DFT results

## SbTeSe4 (space group C2/c), +0.75% biaxial strain in the (001) plane
r²SCAN+D3(BJ) results
average volume per atom: 27.1 Å³ per atom

## Ti5MoCo4 (space group P4/mmm), +1.5% biaxial strain in the (001) plane
EAM (force field) results
average volume per atom: 14.9 Å³ per atom

## MgHg3SSe3 (space group P3m1)
PET-OMat-S (machine-learned potential) results
average volume per atom: 28.9 Å³ per atom

## Ru5Ni2Si2Ge2 (space group P3m1)
PET-OMat-S (machine-learned potential) results
average volume per atom: 13.8 Å³ per atom

## PbSnZnSe3 (space group I4mm)
WC results
average volume per atom: 25.4 Å³ per atom

## Sn4CSi3 (space group Amm2), +0.5% biaxial strain in the (001) plane
GFN1-xTB (tight binding) results
average volume per atom: 23.3 Å³ per atom

## Ba2UCrO6 (space group Fm-3m)
MACE-MPA-0 (machine-learned potential) results
average volume per atom: 14.8 Å³ per atom

## CePtSi (space group I41md), at 1.5 GPa
DFT-PBEsol results
average volume per atom: 20.0 Å³ per atom

## In7GaTe3Se5 (space group P3m1), at 3 GPa
HSE06+D3 results
average volume per atom: 28.7 Å³ per atom

## TaSi3C4 (space group Amm2), at 3 GPa
DFT-PBEsol results
average volume per atom: 11.2 Å³ per atom

## ordered Zr0.25Ti1.75N (space group Amm2), +0.8% uniaxial strain along [100]
GFN1-xTB (tight binding) results
average volume per atom: 12.5 Å³ per atom

## Fe5CoNi (space group Cm), -4.5% biaxial strain in the (100) plane
DFT-PBEsol results
average volume per atom: 10.7 Å³ per atom

## YTaGe (space group P4/nmm)
PET-MAD-S 1.6 (machine-learned potential) results
average volume per atom: 21.3 Å³ per atom

## Zn3HgS3Se (space group Amm2)
Stillinger-Weber (force field) results
average volume per atom: 21.9 Å³ per atom

## NdRh2Cd (space group Pmma)
DFT-PBEsol results
average volume per atom: 19.9 Å³ per atom

## Ta3Cr2Mo4 (space group P-3m1)
SevenNet-l3i5 (machine-learned potential) results
average volume per atom: 15.8 Å³ per atom

## CrPd9Au2 (space group P4/mmm)
DFT-r2SCAN results
average volume per atom: 15.3 Å³ per atom

## H4FeO2Br2 (space group C2/m)
DFT-r2SCAN results
average volume per atom: 14.2 Å³ per atom

## Nb5Ir7 (space group Pmm2)
DFT-r2SCAN results
average volume per atom: 15.6 Å³ per atom

## Ta2N (space group P-31m), -1.2% uniaxial strain along [1-100]
r²SCAN+SOC results
average volume per atom: 13.2 Å³ per atom

## Sc2Pt8P (space group P4/mmm), at 1.5 GPa
DFT-PBEsol results
average volume per atom: 15.2 Å³ per atom

## ZrPtSi (space group Pnma), +2% uniaxial strain along [001]
DFT-PBEsol results
average volume per atom: 16.2 Å³ per atom
experimental value: unstrained ZrPtSi (Pnma): volume 16.17 Å³/atom (295 K, diffraction)

## Sr2WTiO6 (space group C2/m), -1.6% uniaxial strain along [100]
DFT-PBEsol results
average volume per atom: 12.1 Å³ per atom

## BaCuZn2 (space group Cmcm), +1% biaxial strain in the (100) plane
PET-OMat-S (machine-learned potential) results
average volume per atom: 23.5 Å³ per atom

## YbIn2O4 (space group C2/m)
DFT-r2SCAN results
average volume per atom: 14.5 Å³ per atom

## MnB (space group Cmcm), +3% biaxial strain in the (001) plane
DFT-PBEsol results
average volume per atom: 8.4 Å³ per atom
experimental value: unstrained MnB (Pnma): volume 8.58 Å³/atom (diffraction)

## Ba3ZnAs2O (space group P4/mmm), at 0.5 GPa
PET-MAD-S 1.6 (machine-learned potential) results
average volume per atom: 32.6 Å³ per atom

## VAg3 (space group P63/mmc)
SevenNet-0 (machine-learned potential) results
average volume per atom: 17.2 Å³ per atom

## Cr3N2 (space group R-3c)
SevenNet-0 (machine-learned potential) results
average volume per atom: 9.2 Å³ per atom

## ScPt6Cd (space group P4/mmm)
DFT-r2SCAN results
average volume per atom: 15.9 Å³ per atom

## ScIn2Al2N5 (space group R3m), R3m order with 40% unlike pairs
PET-OMat-S (machine-learned potential) results
average volume per atom: 13.6 Å³ per atom

## CaTiCl6 (space group R-3m)
DFT-HSE06 results
average volume per atom: 38.2 Å³ per atom